{"formula": "MgTlO6I", "sg": "P312", "case": "at 12 GPa", "xc": "M08-SO", "computed VBM–CBM gap [eV]": 5.56}
{"formula": "Ge2TeSe", "sg": "Pm", "xc": "r²SCAN0", "remark": "doubtful: it includes the strain energy of another functional's geometry", "energy relative to the composition-weighted average of GeTe and GeSe in their R3m forms [meV/atom]": 21.15}
{"formula": "trigonal RbNaCu₂Se₂", "sg": "P3̄m1", "xc": "DFT-PBEsol", "bulk modulus K [GPa]": 41}
{"formula": "tetragonal Co₅Al₄Sn", "sg": "P4/mmm", "xc": "DFT-PBEsol", "remark": "without LO-TO splitting", "highest-frequency Γ mode without LO–TO splitting [1/cm]": 412}
{"formula": "HfTaNbC3", "sg": "P-3m1", "xc": "r²SCAN+rVV10", "electronic DOS in a window of about ±0.4 eV centered on the Fermi energy [states/eV per atom]": 0.289}
{"formula": "orthorhombic Cd₂ZnTe₃", "sg": "Cmc2₁", "xc": "DFT-r2SCAN", "heat of formation [eV per atom]": -0.55}
{"formula": "trigonal BaMoAsO₆", "sg": "P312", "xc": "DFT-r2SCAN", "computed VBM–CBM gap [eV]": 0.33}
{"formula": "HfNbSi2As2", "sg": "P4mm", "xc": "MS1", "average volume per atom [Å3/atom]": 16.7}
{"formula": "Co4CuAgAl2", "sg": "Cmmm", "case": "+3% biaxial strain in the (001) plane", "xc": "DFT-r2SCAN", "lowest ω_opt(Γ) (< 0 if imaginary) [1/cm]": 81.70}
{"formula": "triclinic NaLa₂TaS₂O₄", "sg": "P1", "xc": "DFT-r2SCAN", "computed VBM–CBM gap [eV]": 3.11}
{"formula": "CaRh3Ga2", "sg": "P6/mmm", "case": "on the lattice of LaRh3Ga2", "xc": "LDA (VWN)", "remark": "doubtful", "electronic DOS in a window of about ±0.2 eV centered on the Fermi energy [states/eV per atom]": 0.536}
{"formula": "tetragonal TiV₂Cr", "sg": "P4/mmm", "xc": "N12-SX", "computed VBM–CBM gap [eV]": 0.00}
{"formula": "rhombohedral CoPdNi₂", "sg": "R3m", "case": "(0001) in-plane biaxial strain of +2.4%, no out-of-plane cell relaxation", "xc": "PET-OMat-S (machine-learned potential)", "E(ε) − E(0) [meV/atom]": 18.31, "avg. in-plane stress (+ = tension) [GPa]": 9.421}
{"formula": "orthorhombic Sr₂SnBi₂", "sg": "Cmc2₁", "xc": "PET-OMat-S (machine-learned potential)", "heat of formation [eV per atom]": -0.60}
{"formula": "monoclinic HgAlTlSnBr₄", "sg": "Cm", "xc": "PET-MAD-S 1.6 (machine-learned potential)", "remark": "doubtful: it relaxed to a cell whose proportions differ from the given one's by over 8%", "bulk modulus K [GPa]": 14}
{"formula": "orthorhombic Ca₂Ga₂In", "sg": "Immm", "xc": "DFT-HSE06", "electronic DOS in a window of about ±0.2 eV centered on the Fermi energy [states/eV per atom]": 0.504}
{"formula": "orthorhombic Pt₅Cu", "sg": "Cmmm", "xc": "DFT-r2SCAN", "electronic DOS in a window of about ±0.2 eV centered on the Fermi energy [states/eV per atom]": 0.940}
{"formula": "orthorhombic CaAg", "sg": "Cmcm", "xc": "DFT-r2SCAN", "electronic DOS in a window of about ±0.2 eV centered on the Fermi energy [states/eV per atom]": 0.554, "avg. Fermi velocity vF [10⁵ m/s]": 6.028}
{"formula": "LaYMo2N6", "sg": "Pm", "case": "+2.4% uniaxial strain along [001], other dimensions held", "xc": "DFT-PBEsol", "lowest ω_opt(Γ) (< 0 if imaginary) [1/cm]": 44.46}
{"formula": "tetragonal CsSr₂SbO", "sg": "P4/mmm", "xc": "MACE-MPA-0 (machine-learned potential)", "Voigt–Reuss–Hill shear modulus [GPa]": 19.65, "modulus of elasticity (Hill average) [GPa]": 50.01, "C11 [GPa]": 62.86, "C12 [GPa]": 38.01, "C13 [GPa]": 10.90, "C33 [GPa]": 84.63}
{"formula": "Ba2BiNbO6", "sg": "R-3", "case": "+1% biaxial strain in the (0001) plane", "xc": "DFT-PBEsol", "average volume per atom [Å3/atom]": 15.7}
{"formula": "HfSi2C3", "sg": "Imm2", "xc": "DFT-HSE06", "electron effective mass m* [mₑ]": 0.32}
{"formula": "hexagonal hafnium diboride", "case": "(101̄0) in-plane biaxial strain of +2.25%, no out-of-plane cell relaxation", "xc": "DFT-HSE06", "lowest ω_opt(Γ) (< 0 if imaginary) [1/cm]": 416.9}
{"formula": "tetragonal phosphonium bromide (PH₄Br)", "sg": "P4/nmm", "case": "+3% [100]/[001] shear strain", "xc": "HSE06+D3", "lowest ω_opt(Γ) (< 0 if imaginary) [1/cm]": 61.93}
{"formula": "skippenite (Bi2Se2Te)", "sg": "R-3m", "case": "-0.75% biaxial strain in the (0001) plane", "xc": "HSE06+D3(BJ)", "average volume per atom [Å3/atom]": 28.7, "experiment": "unstrained Bi2Se2Te (R-3m): volume 29.43 Å³/atom (diffraction)"}
{"formula": "monoclinic Na₂KPdCl₅F", "sg": "Cm", "xc": "SevenNet-l3i5 (machine-learned potential)", "remark": "without LO-TO splitting", "highest-frequency Γ mode without LO–TO splitting [1/cm]": 353}
{"formula": "orthorhombic La₂MnCoSi₆", "sg": "Amm2", "case": "(001) in-plane biaxial strain of -2.25%, no out-of-plane cell relaxation", "xc": "MACE-MPA-0 (machine-learned potential)", "lowest ω_opt(Γ) (< 0 if imaginary) [1/cm]": 95.35}
{"formula": "rhombohedral V₂CuC", "sg": "R3̄m", "xc": "DFT (LDA)", "average volume per atom [Å3/atom]": 10.9}
{"formula": "SrZnInCdGa", "sg": "C2", "xc": "r²SCAN+rVV10+SOC", "electronic DOS in a window of about ±0.4 eV centered on the Fermi energy [states/eV per atom]": 0.388, "energy relative to the composition-weighted average of SrZnInGa₂ and SrZnInCd₂ in their Imm2 forms [meV/atom]": 36.07}
{"formula": "tetragonal Ti₂Au", "sg": "I4/mmm", "xc": "DFT-r2SCAN", "remark": "without LO-TO splitting", "highest-frequency Γ mode without LO–TO splitting [1/cm]": 308}
{"formula": "monoclinic Ga₂AlP₂As", "sg": "Cm", "xc": "DFT-r2SCAN", "remark": "without LO-TO splitting", "highest-frequency Γ mode without LO–TO splitting [1/cm]": 436}
{"formula": "orthorhombic CdMg₂S₂Se", "sg": "Cmc2₁", "xc": "PET-OMAD-S (machine-learned potential)", "average volume per atom [Å3/atom]": 24.3}